Simulation summary

crystal  symmetry  system  experimental value  functional  result
Mg$_{2}$Zn$_{2}$S$_{3}$Te  Cmmm  -  -  hybrid DFT (HSE06)  DOS within ~0.2 eV of E$_{F}$ 0.091 states/eV per atom; Voigt–Reuss–Hill shear modulus 41.54 GPa; Hill Young's modulus E$_{H}$ 105.4 GPa; Poisson's ratio (Hill) 0.268; aggregate compressional wave velocity V$_{P}$ 5.447 km/s; transverse acoustic velocity v$_{T}$ in polycrystalline form 3.065 km/s
Nb2WAl  Fm-3m  -  -  r2SCAN-L  DOS within ~0.2 eV of E$_{F}$ 1.115 states/eV per atom; average band velocity magnitude at E$_{F}$ 2.665 10⁵ m/s
ErScO$_{2}$  R-3m  -  -  WC  DOS within ~0.2 eV of E$_{F}$ 3.185 states/eV per atom; average band velocity magnitude at E$_{F}$ 0.401 10⁵ m/s; spin polarization P close to the Fermi level -94.32 %; largest atomic spin magnetic moment 2.645 μB
Cu$_{2}$STe  P-4m2  +1.6% biaxial strain in the (100) plane  -  SCAN  DOS within ~0.2 eV of E$_{F}$ 0.616 states/eV per atom; average band velocity magnitude at E$_{F}$ 4.707 10⁵ m/s
Co$_{3}$Ga$_{2}$B$_{2}$  Cmmm  on the lattice of Co3Al2B2  -  DFT (PBEsol)  DOS within ~0.2 eV of E$_{F}$ 0.640 states/eV per atom
HfNbCN  Pmma  -  -  WC  DOS within ~0.2 eV of E$_{F}$ 0.312 states/eV per atom
ε-TaN  P-62m  +0.8% biaxial strain in the (0001) plane  -  DFT (r2SCAN)  DOS within ~0.2 eV of E$_{F}$ 0.087 states/eV per atom; energy relative to the unstrained structure 3.190 meV/atom; half-trace of the in-plane stress tensor (compression negative) 5.586 GPa
Zr$_{2}$O  P-3m1  -  -  DFT (LDA)  DOS within ~0.2 eV of E$_{F}$ 0.333 states/eV per atom; average band velocity magnitude at E$_{F}$ 4.647 10⁵ m/s
CeScSi  I4/mmm  -  CeScSi (P-1): ordered moment 1.51 μB (for Ce, 1.5 K, neutron powder diffraction)  PBEsol+SOC  DOS within ~0.2 eV of E$_{F}$ 3.171 states/eV per atom; largest atomic spin magnetic moment 0.573 μB; magnitude of the largest atomic orbital magnetic moment 0.420 μB
Al$_{2}$B$_{2}$N$_{2}$SbAs  Cm  -  -  optB88-vdW  DOS within ~0.2 eV of E$_{F}$ 0.039 states/eV per atom
tetragonal VIr  -  +3.6% shear strain between [110] and [001]  -  hybrid DFT (HSE06)  DOS within ~0.2 eV of E$_{F}$ 0.762 states/eV per atom; average band velocity magnitude at E$_{F}$ 5.894 10⁵ m/s; energy relative to the unstrained structure 8.936 meV/atom; shear component of the stress tensor 5.980 GPa
AuCuCoSn  P3m1  -  -  hybrid DFT (HSE06)  DOS within ~0.2 eV of E$_{F}$ 0.279 states/eV per atom; average band velocity magnitude at E$_{F}$ 6.412 10⁵ m/s; Voigt–Reuss–Hill shear modulus 21.42 GPa; Hill Young's modulus E$_{H}$ 59.98 GPa; single-crystal elastic constant C11 125.4 GPa; single-crystal elastic constant C12 101.7 GPa